* galena (PbS) [Fm-3m]: AM05 bulk elastic modulus 59 GPa; vs lab value: bulk modulus = 58.6 GPa (295 K, Voigt-Reuss-Hill average of measured elastic constants)
* hexagonal C2SiTi [P6_3mc, hexagonal]: PET-OMat-S (machine-learned potential) bulk elastic modulus 180 GPa
* cubic AgLi2Pb [F-43m, cubic]: PBEsol bulk elastic modulus 47 GPa
* KNa5S6 [Amm2]: PET-MAD-S 1.6 (machine-learned potential) bulk elastic modulus 26 GPa
* orthorhombic CoNi8Pt3 [Pmmm, orthorhombic]: PET-OMat-S (machine-learned potential) bulk elastic modulus 201 GPa
* tetragonal CN2NbZr2 [I4mm, tetragonal]: MACE-MPA-0 (machine-learned potential) bulk elastic modulus 264 GPa
* fcc Mg: MEAM (force field) bulk elastic modulus 37 GPa; vs lab value: Mg (hcp, P63/mmc): bulk modulus = 36 GPa
* rhombohedral Al3As3Ga2Sb2 [R3m, rhombohedral]: PET-MAD-S 1.6 (machine-learned potential) bulk elastic modulus 59 GPa
* hcp Fe [P63/mmc]: PBE bulk elastic modulus 290 GPa; vs lab value: Fe (Im-3m): bulk modulus = 160 GPa (approximate value)
* AlInN2 [R-3m]: PET-OMat-S (machine-learned potential) bulk elastic modulus 189 GPa
* fluorite-type NiSi2: revPBE bulk elastic modulus 145 GPa
* h-O3W [P6/mmm, hexagonal]: PBE bulk elastic modulus 178 GPa; vs lab value: O3W (P21/c): bulk modulus = 27 GPa